| Crystal | Symmetry | Case | Functional | Remark | Result | experimental value |
|---|---|---|---|---|---|---|
| ZnAl4As4Te | R3m | - | PBEsol | - | effective mass of electrons 0.34 m₀ | - |
| LaMnAl6 | P4/mmm | - | LDA | - | orbital magnetic moment of the most magnetic element 0.055 μ_B; Voigt-Reuss-Hill Poisson ratio ν_VRH 0.274; longitudinal acoustic velocity (polycrystalline average) 6.013 km s⁻¹; polycrystalline transverse sound velocity 3.357 km s⁻¹; θD from elastic constants 421.5 K | - |
| NbVNi4 | Pmmn | - | HSE06 | - | calculated band gap 0.0 eV | - |
| SrCaPb | Pnma | +3.6% shear strain between [010] and [001] | r2SCAN | - | calculated band gap 0.6 eV | - |
| BaSrBi4O12 | C2/m | +0.8% biaxial strain in the (001) plane | r2SCAN | - | atomic volume 17 Å3/atom | - |
| CO2 | Fm-3m | - | SevenNet-0 (machine-learned potential) | doubtful: it includes the strain energy of another functional's geometry | relative energy E_rel (reference: Pa-3 structure) 3280 meV per atom | - |
| MoCr4Al | F-43m | +1.5% uniaxial strain along [110], other dimensions held | MS1 | - | calculated band gap 0.0 eV | - |
| Tl2MnFCl3 | Immm | - | HSE06 | not the ground state | calculated band gap 2.9 eV | - |
| ScInTe3 | Cmc2_1 | - | rev-vdW-DF2 | - | mh* (harmonic average over directions) 0.375 m₀ | - |
| Ti2TaMoC3 | P-1 | -0.5% biaxial strain in the (010) plane | HSE06 | - | calculated band gap 0.0 eV | - |
| Sr2CaCl6 | Immm | - | HSE06+D3 | - | calculated band gap 6.6 eV | - |
| CF5NS2 | P-1 | at 6 GPa | PET-OMAD-S+D3(BJ) (machine-learned potential) | - | atomic volume 11 Å3/atom | CF5NS2 (P-1) at ambient pressure: volume 15.72 Å³/atom (diffraction) |
| LaRuRhPt3 | Imma | - | HSE06 | - | calculated band gap 0.0 eV | - |
| Pb2BiNbO6 | P-1 | on the lattice of Ba2BiNbO6 | PBEsol | - | mean NN distance 2.149 angstrom; average distance from the Pb site to its 5 nearest neighbors 2.583 angstrom | - |
| LiZn2ScO4 | I-42m | on the lattice of LiZn2GaO4 | HSE06 | - | calculated band gap 4.5 eV | - |
| NaScSe2 | P3m1 | on the lattice of CuScSe2 | HSEsol | - | calculated lowest direct band-gap energy E_dir 3.075 eV; mh* (harmonic average over directions) 0.770 m₀ | - |